At the DD-RSH-CAM level, SnO (Pmn21) (+3.6% shear strain between [100] and [001]) shows a calculated direct band gap of 3.034 eV. Experimentally, unstrained SnO (P4/nmm) has a smallest direct gap of 2.5 eV.
According to DFT-PBEsol, beta-cristobalite SiO2 (I-42d) (+3% shear strain between [110] and [001]) has a calculated direct band gap of 5.806 eV. Experiment gives unstrained SiO2 (P42/mnm) an optical gap of 8.75 eV (single crystal, 290 K, optical absorption threshold).
According to DFT-r2SCAN, Ca₃BBiO₃ (P6₃/mmc) has a calculated direct band gap of 2.487 eV.
At the DSH level, Pb₂SiS₄ (lead thiosilicate) (P2₁/m) shows a calculated direct band gap of 2.907 eV.
At the DFT-HSE06 level, Sr₂SnTe₃Se (Ama2) shows a calculated direct band gap of 2.068 eV.
At the LDA+U level, TiO₂ (titania) (P3₂21) shows a calculated direct band gap of 3.970 eV. In the lab, TiO2 (anatase, I41/amd) shows a smallest direct gap of 3.5 eV.
At the DFT (LDA) level, BeHgZnS₃ (Imm2) (-0.75% biaxial strain in the (100) plane) shows a calculated direct band gap of 1.103 eV.
According to SCAN0, RbHS (I4/m) (on the lattice of CsHS) has a calculated direct band gap of 5.060 eV.